YScTl2Se4 (P-1), P-1 order by GGA-PBEsol => mh* (harmonic average over directions) 0.217 m_0, configurational energy (P2/m ordering taken as zero) -2.623 meV atom⁻¹
AgSbTe2 (silver antimony ditelluride) (Cmmm) by SevenNet-l3i5 (machine-learned potential) => volume per atom 28.5 Å³/atom; vs measured: AgSbTe2 (P4/mmm): volume 27.91 Å³/atom (293 K, diffraction)
Nb2S2SeTe, ultrathin sheet by PET-OMAD-S (machine-learned potential) => enthalpy of formation -0.88 eV per atom
Cd2SeTe (P3m1), +3% biaxial strain in the (11-20) plane by GGA-PBEsol => volume per atom 31.8 Å³/atom
CsKCa2As2 (P4mm) by DD-RSH-CAM => theoretical bandgap 2.22 eV
Ba2Fe2O5 (dibarium ferrite) (P4/mmm), spins parallel by GGA-PBEsol => length of lattice vector a 3.868 Å, c lattice constant 8.007 Å, theoretical density 6.465 g/cm3, ⟨dNN⟩ 2.105 Å
Ru3RhAl4 (Cmmm) by HSE => theoretical bandgap 0.00 eV
NiAs-type BeTe (P63/mmc), at 5 GPa by HSE => near-Fermi-level density of states (DOS, window half-width ≈ 0.2 eV) 0.096 states/eV per atom
Se (elemental selenium) (Cmme) by r2SCAN+D3(BJ) => volume per atom 29.7 Å³/atom; vs measured: Se (P21/c): volume 28.47 Å³/atom (173 K, diffraction)
LiMnC2O6 (R-3) by vdW-DF-C09 => near-Fermi-level density of states (DOS, window half-width ≈ 0.2 eV) 0.536 states/eV per atom, spin polarization around the Fermi energy 100 %, largest atomic spin magnetic moment 3.642 μB
CdZn4S3Te2 (Imm2) by optB88-vdW => mh* (harmonic average over directions) 0.538 m_0
RuCoSi4 (R-3m), at 15 GPa by GGA-PBEsol => near-Fermi-level density of states (DOS, window half-width ≈ 0.4 eV) 0.361 states/eV per atom
Na4Li4HfSnO8 (P-1) by GGA-PBEsol => enthalpy of formation -2.11 eV per atom
CaAgAuGeS4 (C2) by PET-OMAD-S+D3(BJ) (machine-learned potential) => softest optical mode frequency at q = 0 (negative if unstable) 19.60 cm^-1
RhNi3Pd2 (P4/mmm) by r²SCAN => theoretical density 10.65 g/cm3, ⟨dNN⟩ 2.589 Å, length of lattice vector a 2.667 Å, c lattice constant 10.78 Å, mean bond length between the Ni site and its 12 nearest neighbours 2.626 Å
VFe5Al4 (P4/mmm) by LDA => volume per atom 11.1 Å³/atom